First-principles data

Compound; Space group; Case; Theory; Result; measured
ordered Ta0.5Nb0.5; Pm-3m; -; PBEsol; "crystallographic density D_x 12.94 g/cm3; mean nearest-neighbour distance 2.837 Å; avg. distance from Nb to its 8 NNs 2.837 Å; avg. distance from Ta to its 8 NNs 2.837 Å"; -
LaYO3; R-3c; -; r2SCAN; "crystallographic density D_x 5.931 g/cm3; mean nearest-neighbour distance 2.259 Å; a 6.052 Å; lattice parameter c 14.61 Å; mean distance d_avg of the 6 nearest atoms from the Y site 2.246 Å"; -
TiWIrAl; F-43m; -; PBEsol; "crystallographic density D_x 12.87 g/cm3; mean nearest-neighbour distance 2.663 Å; a 6.150 Å; mean distance d_avg of the 8 nearest atoms from the Ir site 2.663 Å"; -
MgCa3O4; Pm-3m; -; PBEsol; "crystallographic density D_x 3.396 g/cm3; mean nearest-neighbour distance 2.336 Å; a 4.672 Å; avg. distance from Ca to its 6 NNs 2.336 Å; avg. distance from Mg to its 6 NNs 2.336 Å"; -
ordered Ta0.75Nb0.25C; P4/mmm; -; PBEsol; "crystallographic density D_x 12.93 g/cm3; mean nearest-neighbour distance 2.213 Å; a 3.144 Å; lattice parameter c 8.879 Å; mean distance d_avg of the 6 nearest atoms from the Nb site 2.225 Å"; -
Li3P; Fm-3m; -; PBEsol; "crystallographic density D_x 1.680 g/cm3; mean nearest-neighbour distance 2.552 Å; a 5.894 Å; mean distance d_avg of the 8 nearest atoms from the P site 2.552 Å"; Li3P (hexagonal, P63/mmc): density = 1.43 g/cm³
cubic potassium tantalate; -; -3% uniaxial strain along [001]; r2SCAN; "crystallographic density D_x 7.122 g/cm3; mean nearest-neighbour distance 2.136 Å; shortest center-to-vertex distance in the O coordination polyhedron 1.938 Å; longest O–neighbour distance in the first coordination sphere 2.008 Å; average transverse strain 0.486 %"; unstrained KTaO3 (cubic perovskite, Pm-3m): density = 7.022 g/cm³ (calculated from crystal structure)
gold(I) sulfide (Au2S); Pn-3m; -; PBEsol; crystallographic density D_x 9.858 g/cm3; density = 11 g/cm³ (cubic, 298 K)
wurtzite beryllium sulfide; -; -; PBEsol; "crystallographic density D_x 2.407 g/cm3; mean nearest-neighbour distance 2.093 Å; a 3.411 Å; lattice parameter c 5.623 Å; mean distance d_avg of the 4 nearest atoms from the S site 2.096 Å"; BeS (ZnS type, F-43m): density = 2.36 g/cm³
D022 TaAl3; I4/mmm; -; PBEsol; "crystallographic density D_x 6.979 g/cm3; mean nearest-neighbour distance 2.708 Å; a 3.829 Å; lattice parameter c 8.499 Å; mean distance d_avg of the 12 nearest atoms from the Ta site 2.809 Å"; density = 7.02 g/cm³ (298 K), a = 3.842, c = 8.553 Å (D022)
SnBa; Cmcm; -; PBEsol; "crystallographic density D_x 5.580 g/cm3; mean nearest-neighbour distance 3.272 Å; a 5.265 Å; length of lattice vector b 12.49 Å; lattice parameter c 4.633 Å; mean distance d_avg of the 2 nearest atoms from the Sn site 2.951 Å"; a = 5.31, b = 12.485, c = 4.65 Å (on the paper's own axes)
Nb2TaTi; P4mm; -; PBEsol; "crystallographic density D_x 9.979 g/cm3; mean nearest-neighbour distance 2.813 Å; a 3.260 Å; lattice parameter c 6.492 Å; first-shell ⟨d⟩ at the Nb site 2.933 Å"; -